Simulation summary

Calculations on PtNi2 [Immm] (-1% uniaxial strain along [100]) with optB86b-vdW yield an electronic DOS in a window of about ±0.2 eV centered on the Fermi energy of 1.519 states/eV per atom, an average Fermi velocity of 2.674 10⁵ m/s, a DOS spin polarization near E_F of -66.68 % and a largest atomic spin magnetic moment of 0.666 μB.
Calculations on manganese nickel nitride [Pm-3m] (+1.5% uniaxial deformation along [001]) with r2SCAN yield an electronic DOS in a window of about ±0.2 eV centered on the Fermi energy of 0.602 states/eV per atom, a DOS spin polarization near E_F of 20.02 % and a largest atomic spin magnetic moment of 3.232 μB.
Calculations on ZrTi3O8 [Pm] with PBEsol yield an atomic volume of 17.5 A^3/atom.
Calculations on PbGe [F-43m] (-0.8% uniaxial deformation along [111]) with PBEsol yield an electronic DOS in a window of about ±0.2 eV centered on the Fermi energy of 0.161 states/eV per atom, an average Fermi velocity of 8.194 10⁵ m/s, an energy relative to the unstrained structure of 0.494 meV atom⁻¹ and a longitudinal stress in uniaxial tension (+) or compression (−) of -0.594 GPa.
With LDA+U, we obtain for zinc oxide [P4/mmm] an atomic volume of 13.5 A^3/atom. In experiments on ZnO (P63mc), the volume is 11.90 Å³/atom (293 K, diffraction).
With PBE, we obtain for GaAlAsSb [P3m1] ((0001) in-plane biaxial strain of +1.6%) an atomic volume of 27.4 A^3/atom.
With PBE, we obtain for HfZr2MoO8 [Pmm2] an atomic volume of 11.0 A^3/atom.
Calculations on GdVO4 [I41/amd] (-2% biaxial strain in the (001) plane) with SevenNet-0 (machine-learned potential) yield an atomic volume of 13.9 A^3/atom. In experiments on unstrained GdVO4 (I41/amd), the volume is 13.63 Å³/atom (diffraction).
With LDA, we obtain for wurtzite CdS [P63mc] (+1.6% biaxial strain in the (0001) plane) an atomic volume of 24.1 A^3/atom. As measured, unstrained CdS (P63mc) has a volume of 25.12 Å³/atom (diffraction).
Calculations on MgLaScO4 [I4mm] (in the MgLaLuO4 lattice) with r2SCAN yield an electron effective mass of 0.66 m_0.
With PBE, we obtain for Os2CdZn4Ga [R-3m] an electronic DOS in a window of about ±0.2 eV centered on the Fermi energy of 0.391 states/eV per atom.
With HSE06@PBE, we obtain for Pb2ZnI6 [P3m1] a calculated energy gap of 2.09 eV.
With vdW-DF-C09, we obtain for a 2D sheet of cadmium iodide (remark: without LO-TO splitting) a highest Γ-point phonon frequency of 185 cm^-1.
With PBE, we obtain for WGeSi [I4mm] (-2.4% uniaxial deformation along [110]) a calculated energy gap of 0.00 eV.
Calculations on LaYGa2O6 [P4/mmm] (3 GPa) with SevenNet-l3i5 (machine-learned potential) yield an atomic volume of 11.5 A^3/atom.
With PBE, we obtain for Co2Al5 [P6_3/mmc] an electronic DOS in a window of about ±0.4 eV centered on the Fermi energy of 0.273 states/eV per atom.
With PET-MAD-S 1.6 (machine-learned potential), we obtain for Hf3Si4N7 [Immm] (remark: without LO-TO splitting) a highest Γ-point phonon frequency of 751 cm^-1.
With HSE06@PBE, we obtain for Cd4SeTe3 [P-4m2] a calculated smallest valence-to-conduction band gap at the same k-point of 1.345 eV.
Calculations on CuAl4 [I4/mmm] with PBE yield an electronic DOS in a window of about ±0.2 eV centered on the Fermi energy of 0.338 states/eV per atom.
With r2SCAN, we obtain for CdZn3Se2Te2 [Pm] ((001) in-plane biaxial strain of -1.2%) (remark: doubtful) a directional harmonic mean hole mass ⟨1/m_h*⟩⁻¹ of 0.492 m_0.
Calculations on Ti2SeS [Imm2] (+1.5% biaxial strain in (100), no Poisson relaxation) with r2SCAN+SOC (remark: doubtful) yield an electronic DOS in a window of about ±0.2 eV centered on the Fermi energy of 0.177 states/eV per atom.
With r2SCAN, we obtain for HfZrSe4 [P2_1/m] (uniaxial ε_[100] = -3%, ε_⊥ = 0) a calculated energy gap of 0.88 eV.
Calculations on Mn3SSe2 [C2/m] (+4.5% biaxial strain in the (010) plane, other dimensions held) with PBE yield a magnetic moment per atom of 0.00 μB per atom.
With PBEsol, we obtain for LiOs2AgO6 [R32] an electronic DOS in a window of about ±0.2 eV centered on the Fermi energy of 0.596 states/eV per atom.
With PBE, we obtain for LaYAl2O6 [Imm2] (+1.5% biaxial strain in the (001) plane) an atomic volume of 11.0 A^3/atom.
With r2SCAN, we obtain for WMo3N4 [P63mc] (at 2.5 GPa) an atomic volume of 10.0 A^3/atom.
With r2SCAN+D3(BJ), we obtain for TeI [Aea2] a theoretical density of 5.537 g/cm3, an average nearest-neighbour interatomic distance of 2.877 Å, a cell parameter a of 18.72 Å, a b lattice parameter of 7.272 Å, a unit-cell edge length c of 4.485 Å and a mean radius of the first coordination shell around the tellurium site of 2.860 Å. When TeI (β, C2/m) is measured, the density is 5.56 g/cm³ (single crystal, X-ray density, X-ray diffraction).
With r2SCAN, we obtain for Pd4Au3Ag2In3 [P-3m1] (at 12 GPa) an electronic DOS in a window of about ±0.4 eV centered on the Fermi energy of 0.300 states/eV per atom.
Calculations on Fe2PCl [P4mm] (-1% uniaxial deformation along [110]) with rev-vdW-DF2 yield a cell parameter a of 3.421 Å, a unit-cell edge length c of 5.689 Å, a theoretical density of 4.443 g/cm3, an average nearest-neighbour interatomic distance of 2.313 Å, a smallest first-neighbour distance of phosphorus of 2.283 Å and a longest P bond length in the first coordination shell of 2.283 Å.
With PBE, we obtain for Tb3Ni13B2 [P6/mmm] a cell parameter a of 4.942 Å and a unit-cell edge length c of 10.89 Å. In the lab, it shows a = 4.954 Å (298 K).
Calculations on Zn4Se3Te [P3m1] with PBEsol yield a directional harmonic mean hole mass ⟨1/m_h*⟩⁻¹ of 0.246 m_0.
With PBEsol, we obtain for trivanadium tetrasulfide [C2/m] (spins antiparallel between neighbouring (010) planes) (remark: doubtful: it includes the strain energy of another functional's geometry) a total energy referenced to the ferromagnetically initialised calculation of -3.51 meV per V atom.